Computed values

PBE gives rock salt LaTe in Fm-3m ((111)-plane biaxial strain: -3%) (remark: without LO-TO splitting) a highest Γ-point phonon frequency of 150 cm^-1.
CHGNet 0.3.0 (machine-learned potential) gives SrAl4 in I4/mmm a cell volume per atom of 22.4 Å³/atom.
PBEsol predicts that Na in Im-3m (shear strain of +6.75% between the [110] and [001] directions) has a density of states within about 0.2 eV of the Fermi energy of 0.460 states/eV per atom, a mean Fermi velocity ⟨vF⟩ of 10.67 10⁵ m/s, a ħω_p (directional average) of 6.040 eV, an orientation-averaged ρλ product of 13.93 10⁻¹⁶ Ω m², a total energy per atom referenced to zero strain of 1.983 meV per atom and a shear stress of 0.361 GPa. Experimentally, unstrained Na (bcc, Im-3m) has a plasma energy of 5.71 eV (optical).
mBJ gives O3-NaCoO2 (+1% (0001) biaxial strain, out-of-plane dimension fixed) an electron effective mass m* of 1.85 m_0.
PBEsol gives TiRuCN in P4/mmm a magnetization M of 0.05 Bohr magnetons per atom.
optB88-vdW predicts that Ru2AlSi in P4/mmm has a density of states within about 0.4 eV of the Fermi energy of 0.376 states/eV per atom.
PBEsol predicts that β-cristobalite SiO2 in I-42d has a lattice parameter a of 5.003 Å, a lattice parameter c of 7.352 Å, a D_calc of 2.169 g/cm^3 and a mean nearest-neighbor separation of 1.621 Å. In the lab, it shows a = 5.07, c = 7.17 Å (β-cristobalite). In the lab, SiO2 (amorphous) shows a density of 2.27 g/cm³ (300 K).
PBEsol predicts that A15 Ta3Si in Pm-3n has a density of states within about 0.2 eV of the Fermi energy of 1.047 states/eV per atom, a Hill shear modulus of 84.14 GPa, a Young's modulus E in the Hill approximation of 222.9 GPa, a single-crystal elastic constant C11 of 378.8 GPa, a single-crystal elastic constant C12 of 128.4 GPa and a single-crystal elastic constant C44 of 64.18 GPa.
PBE0@PBE predicts that GaBP2 in R3m (+3% biaxial strain in the (0001) plane, other dimensions held) has a computed smallest direct gap of 2.461 eV.
PBEsol gives SrAlSiH in P3m1 a Hill shear modulus of 43.76 GPa, a Young's modulus E in the Hill approximation of 103.7 GPa, a single-crystal elastic constant C11 of 153.0 GPa, a single-crystal elastic constant C12 of 42.31 GPa and a single-crystal elastic constant C13 of 25.31 GPa.
r2SCAN gives IrO2 in P4_2/mnm a cell volume per atom of 10.6 Å³/atom. When IrO2 (P42/mnm) is measured, the volume is 10.68 Å³/atom (diffraction).
PET-OMAD-S (machine-learned potential) predicts that MgAgBi in F-43m has a longitudinal acoustic velocity (polycrystalline average) of 3.050 km/s, a polycrystalline shear wave velocity of 1.364 km/s and a Debye characteristic temperature from elastic data of 158.1 K.